Calculated properties

AsSeBr in P6₃mc | GW (G0W0@LDA) | computed E_g (direct): 1.692 eV
HfPtS4 in C2/m | GAM (remark: doubtful) | reciprocal of the direction-averaged inverse hole effective mass: 1.049 mₑ
K2Li2HfS4 in C2/m, on the lattice of K2Li2HfSe4 | DFT-r2SCAN | K_0: 20 GPa
NbMoCo₆ in P6̄m2 | MACE-MPA-0 (machine-learned potential) | lowest ω_opt(Γ) (< 0 if imaginary): 123.7 cm^-1
Ti₃Mo₂Al in P4/mmm | MACE-MPA-0 (machine-learned potential) | c44: 25.43 GPa | Poisson's ratio ν_H in the Hill approximation: 0.373 | polycrystalline longitudinal sound velocity: 5.627 km/s | polycrystalline transverse sound velocity: 2.534 km/s | elastic-constant Debye temperature T_D: 336.7 K
CdI2-type SiS₂, pressurized to 8 GPa | HSE06+D3 | computed band gap: 1.83 eV
TaMnIr₆ in P4/mmm, moments aligned ↑↑↓ | DFT-r2SCAN | maximum local spin moment: 3.669 Bohr magnetons
Cs₂NaYbCl₆ in Fm3̄m, under biaxial strain of +1.2% in the (001) plane | DFT-HSE06 (remark: 4f levels left out) | computed band gap: 6.71 eV; vs measured: Cs2NaYbCl6 (Fm-3m): optical gap = 4.12 eV (nanostructure, UV-vis absorption)
ordered Ga₁.₅Al₁.₅N₂As in P3m1 | DFT (LDA) | density of electronic states g(E) within roughly 0.4 eV on either side of the Fermi level: 0.128 states/eV per atom
K₂PbCd₂Te₄ in C2/m | DFT-HSE06 | computed band gap: 1.78 eV
CuAgIn₂S₃Te in Cm | MACE-MPA-0+D3(BJ) (machine-learned potential) | lowest ω_opt(Γ) (< 0 if imaginary): 39.32 cm^-1
TiCr₂AlC₂ in P6₃/mmc, uniaxial strain ∥ [0001]: +2% | rVV10 | net magnetic moment μ: 0.19 μB/atom
LiBrF6 in R-3m | DFT (LDA) | reciprocal of the direction-averaged inverse hole effective mass: 3.284 mₑ | c11: 66.06 GPa | c12: 29.38 GPa | c13: 15.53 GPa | c33: 80.26 GPa
Sr₂NiO₃Cl in P4/nmm | r²SCAN+rVV10 | volume per atom: 15.0 Å³/atom
Cs₃Cl₂Br in P6̄m2 | GW (G0W0@PBE) | computed band gap: 6.90 eV
Ag₃GeS₄ in Pmn2₁ | DFT (LDA) (remark: doubtful: it includes the strain energy of another functional's geometry) | formation energy from the elements: -0.21 eV/atom
PdSn in P2₁/m | DFT-PBEsol | ⟨d⟩ from the Pd site to its 13 NNs: 3.125 Å
Ti₂SiMoC₄ in C2/m | rev-vdW-DF2 | density of electronic states g(E) within roughly 0.2 eV on either side of the Fermi level: 0.312 states/eV per atom
La2Mo4O15 in P21/c, +1% biaxial strain in the (001) plane, other dimensions held | DFT-r2SCAN | mean nearest-neighbor separation: 1.821 Å | distance from molybdenum to the closest atom in its first coordination shell: 1.712 Å | distance from Mo to its farthest first-shell neighbor: 1.819 Å
WC in P63/mmc | DFT-HSE06 (remark: doubtful: it includes the strain energy of another functional's geometry) | energy relative to the P4/nmm phase: -243.3 meV atom⁻¹
Y2ScAlO6 in C2/m | vdW-DF2 | computed band gap: 4.11 eV
BaCrS₂ in P4/nmm, parallel spin configuration | DFT-r2SCAN | net magnetic moment μ: 1.00 μB/atom
alpha-B₂O₃, uniaxial strain ∥ [0001]: -3% | DFT-r2SCAN | computed band gap: 7.42 eV; vs measured: unstrained B2O3 (α, hexagonal, P3121): band gap = 9.0 eV
InSnS₃ in C2/m, at the lattice parameters of InGeS₃ | r²SCAN+D3(BJ) | mean nearest-neighbor separation: 2.433 Å | ⟨d⟩ from the Sn site to its 4 NNs: 2.386 Å
ordered Cd₀.₅Hg₀.₂₅Zn₀.₂₅S in P1 | DFT-r2SCAN | ρ_calc: 5.353 g/cc | mean nearest-neighbor separation: 2.440 Å | lattice parameter along the a axis: 7.782 Å | lattice constant b: 7.822 Å | c lattice constant: 8.169 Å
ordered Hg₀.₇₅Zn₀.₂₅S₀.₇₅Te₀.₂₅ in Pm | TASK | computed E_g (direct): 0.530 eV
MoSe2 in P21/m | HSE06+D3(BJ) | computed band gap: 0.00 eV; vs measured: MoSe2 (2H, P63/mmc): band gap = 1.1 eV (indirect, bulk)
CsGeF3 in R3c | SevenNet-0 (machine-learned potential) | G_H: 6.06 GPa | Hill Young's modulus E_H: 15.64 GPa | c11: 20.63 GPa | c12: 9.55 GPa | c13: 7.73 GPa | c33: 20.13 GPa
Sr₂VPtO₆ in Fm3̄m | PET-OMAD-S (machine-learned potential) | G_H: 59.69 GPa | Hill Young's modulus E_H: 160.4 GPa | c11: 235.2 GPa | c12: 138.7 GPa | c44: 68.81 GPa | Poisson's ratio ν_H in the Hill approximation: 0.344
FeSn₄ in P4/mcc, under biaxial strain of +1% in the (001) plane | DFT-PBEsol | lattice parameter along the a axis: 6.174 Å | c lattice constant: 5.831 Å | ρ_calc: 7.930 g/cc | mean nearest-neighbor separation: 2.673 Å | distance from tin to the closest atom in its first coordination shell: 2.673 Å | distance from Sn to its farthest first-shell neighbor: 2.673 Å
MnAg₂ in C2/m, +1.5% biaxial (010) strain at constant perpendicular cell length | DFT-r2SCAN | net magnetic moment μ: 0.00 μB/atom
W₂Ir₃Ru₃ in P3̄m1 | MS1 | formation energy from the elements: -0.29 eV/atom